First-principles data

* vanadium niobium oxide (VNbO₄) (space group I4̄m2, no. 119), +1% biaxial strain in (100), no Poisson relaxation: DFT (LDA) net spin moment 0.30 μ_B/atom
* C2 Ge5 Si5 (space group P3m1, no. 156): DFT (PBEsol) V/N 17.8 Å³/atom
* CrAsO₄ (chromium arsenate) (space group I4̄, no. 82), using the AlAsO₄ cell parameters: HSE03 net spin moment 0.50 μ_B/atom
* Na₂O (sodium oxide) (space group Pn3̄m, no. 224): SevenNet-0 (machine-learned potential) C11 13.27 GPa, C12 33.33 GPa, C44 9.23 GPa
* Ge1 Si3 (space group C2, no. 5), (001) biaxial strain, ε = -4.5%: DFT (PBEsol) (remark: without LO-TO splitting) ω_max(Γ) 536 cm-1 [experiment: Si0.75Ge0.25 (diamond-type random alloy, Fd-3m): highest zone-centre phonon = 502 cm⁻¹ (film, 300 K, Raman scattering)]
* Sn3SSe5 (space group P3m1): rev-vdW-DF2 density 5.612 g/cc, average nearest-neighbour interatomic distance 2.714 angstrom, a-axis lattice constant 3.834 angstrom, c 18.20 angstrom, average of the 6 shortest interatomic distances from the Sn site 2.720 angstrom
* Ga3 In1 Se3 Te1 (space group P3m1, no. 156): B3LYP calculated smallest direct gap 0.921 eV
* hafnium zirconium molybdenum nitride (HfZrMo₂N₄) (space group Cm, no. 8): DFT (PBEsol) E_f -1.24 eV/atom
* TiO₂ (titanium dioxide) (space group P4₂/nmc, no. 137): PBE0 calculated smallest direct gap 4.749 eV [experiment: TiO2 (anatase, I41/amd): smallest direct gap = 3.5 eV]
* Bi3 In1 S1 Se1 Te4, isolated sheet: DFT (PBEsol) average nearest-neighbour interatomic distance 2.895 angstrom, thickness d from the bottommost to the topmost atom 7.372 angstrom, a-axis lattice constant 4.192 angstrom, cell length b 7.284 angstrom, average of the 6 shortest interatomic distances from the In site 2.886 angstrom
* Ge4 S1 Se2 Te1 (space group Pm, no. 6): GLLB-SC hole effective mass (harmonic mean over directions) 0.356 m0
* intermetallic BaHfPt₂ (space group Amm2, no. 38): vdW-DF-C09 (remark: doubtful: it relaxed to a cell whose proportions differ from the given one's by over 8%) E_f -0.60 eV/atom
* lithium indium bismuth sulfide (Li₂InBiS₄) (space group C2/m, no. 12): vdW-DF E_f -0.96 eV/atom
* CaBe2Ge2-type SrPt₂As₂: PET-MAD-S 1.6 (machine-learned potential) V/N 20.0 Å³/atom
* strontium scandium niobium oxide (Sr₂ScNbO₆) (space group I4/m, no. 87), -1.5% [100] uniaxial strain: LAK (remark: doubtful) hole effective mass (harmonic mean over directions) 2.142 m0
* intermetallic Ho₂Re₄Ni₅ (space group Ibam, no. 72): DFT (PBE) V/N 15.1 Å³/atom